First-principles data

We ran HSE12+SOC on Mo4W5Ir3Pt3Al9 in P1, triclinic and found that its calculated energy band gap is 0.00 eV. When the (110) surface of Zr2NbAg in P4/mmm (9.6 Å film) is calculated with PBEsol, the calculated energy band gap is 0.00 eV. We ran r2SCAN on the (11-20) surface of Ru2CoNi in R-3m (5.2 Å film) and found that its calculated energy band gap is 0.00 eV. When an YHOSe(100) slab in P2_1/m, monoclinic (film 5.1 angstroms in thickness) is calculated with HISS, the calculated energy band gap is 3.94 eV. We ran LDA on a Ti2Fe(110) slab in I4/mmm, tetragonal (film 12.5 angstroms in thickness) and found that its calculated energy band gap is 0.00 eV. We ran PBEsol+DMFT on Rb2NiBr4Cl2 in I4/mmm and found that its calculated energy band gap is 0.26 eV. In experiments on AlSb (F-43m), the band gap is 1.6 eV. We ran SOGGA on AlSb in P4_2/mnm, tetragonal and found that its calculated energy band gap is 0.70 eV. We ran HSE06 on a (100)-cut slab of BaPd2Sb2 (about 7 Å thick, with copper in place of the outermost palladium) and found that its calculated energy band gap is 0.00 eV. We ran r2SCAN on a Sc2SnN(11-20) slab in R-3m, rhombohedral (film 9.8 angstroms in thickness) and found that its calculated energy band gap is 0.00 eV. When a (10-10)-cut slab of Hf3RhCo2Al3 (approximately 12 Å thick, indexed in the ordered unit cell, with Ti on the outermost Hf sites) is calculated with HSE06, the calculated energy band gap is 0.00 eV. We ran PBEsol+DMFT on a Ti2As(001) slab in I4/mmm, tetragonal (film 7.0 angstroms in thickness) and found that its calculated energy band gap is 0.00 eV. We ran HISS on a Pb2CdS2Se(010) slab in P1, triclinic (film 4.2 angstroms in thickness) and found that its calculated energy band gap is 2.56 eV.